PBEsol predicts that Sc6Si2BC [No. 12] has a theoretical energy band gap of 0.00 eV. PBEsol predicts that YK2AsO4 [No. 10] has a threshold energy for strong absorption (10 per micrometer) of 3.585 eV, a R(589 nm) of 18.61 %, a refractive index n (λ = 589 nm) of 2.517, an extinction coefficient k at 589 nm of 0.034, a refractive index n (λ = 193 nm) of 1.769 and an extinction coefficient k at 193 nm of 1.905. PBEsol predicts that Ca2BiSbO6 [C2/m] (remark: without LO-TO splitting) has a top zone-centre optical mode of 666 1/cm. r2SCAN gives MoTa2As6 [No. 21] a density of electronic states g(E) within roughly 0.2 eV on either side of the Fermi level of 0.426 states/eV per atom. r2SCAN gives TiLi2Ag2S4 [No. 121] (ε_[001] = +1%, uniaxial) a mean atomic volume of 21.1 Å^3/atom. PBEsol predicts that CuFeO2 (copper(I) ferrite) [No. 194] (moments alternating up-down-up-down) has a magnetization M of 0.00 μB per atom. As measured, CuFeO2 (delafossite, rhombohedral, R-3m) has a saturation moment per atom of 1.25 μB (powder, in a saturating field, 8 K, pulsed-field magnetization). HSE06 predicts that IrBa2O4 [No. 139] has a density of electronic states g(E) within roughly 0.2 eV on either side of the Fermi level of 0.350 states/eV per atom. PET-MAD-S 1.6 (machine-learned potential) predicts that Zr3Si [No. 221] has a mean atomic volume of 19.8 Å^3/atom. B3LYP gives Cs2La2OSe3 [P3m1] a mean atomic volume of 33.1 Å^3/atom. r2SCAN gives Pb2Mg2SSe3 [No. 156] a hole effective mass (harmonic mean over directions) of 1.066 m0. PBEsol predicts that Hg4CdSe2Te3 [No. 12] has a formation energy of -0.13 eV per atom. r2SCAN predicts that MnInGe [No. 129] (remark: doubtful) has a lowest zone-center optical phonon frequency (negative if imaginary) of 71.86 1/cm.